| formula | space group | system | functional | result | experimental value |
|---|---|---|---|---|---|
| AgBi2S3Br | P21/m | (010) surface, 10.0 Å film | PBE+D3(BJ) | electron affinity 4.20 eV | - |
| Bi3SbTe6 | #8 | two-dimensional (2D) nanosheet, 1L | HSE06@PBE | electron affinity 4.10 eV | - |
| Sc4AlGaN6(010) slab | #12 | film 13.8 angstroms in thickness | r2SCAN+D3(BJ) | electron affinity 2.45 eV | - |
| InGaP2(100) slab | #31 | film 10.0 angstroms in thickness | HSE06@PBE | calculated smallest direct gap 1.683 eV | bulk InGaP2 (alloy, F-43m): band gap = 1.9 eV (295 K) |
| Co | - | thin (0001)-oriented layer, approx. thickness 10 Å, Ni instead of the outermost Co | PBEsol | magnetic moment 1.26 μB/atom | - |
| rock-salt SnSe(110) slab | - | film 12.6 angstroms in thickness | PBEsol | surface energy 0.36 J/m2 | - |
| Pt2GeSi(010) slab | #26 | film 12.2 angstroms in thickness | PET-OMat-S (machine-learned potential) | surface energy 1.49 J/m2 | - |
| CsCdBr3 | #194 | - | r²SCAN | lattice constant a 7.752 Å; lattice constant c 6.764 Å | a = 7.675, c = 6.722 Å (X-ray diffraction) |
| CdBe4S3Se2 | #160 | - | r²SCAN | lattice constant a 3.644 Å; lattice constant c 45.64 Å; density 3.821 g/cm³; mean distance to the nearest neighbour 2.164 Å; shortest distance between two atoms 2.071 Å | - |
| LaSbTe(100) slab | #129 | film 10.9 angstroms in thickness | PBE | work function 4.06 eV | - |
| SnGe5Si2 | P3m1 | neutral Sn vacancy, 32-atom cell, from the pure elements | SevenNet-l3i5 (machine-learned potential) | formation energy 0.96 eV | - |
| Cd2SSe | #160 | neutral Cd vacancy (next to 3 S and 1 Se), relative to the pure elements, supercell of 28 atoms | PBEsol | formation energy 3.68 eV | - |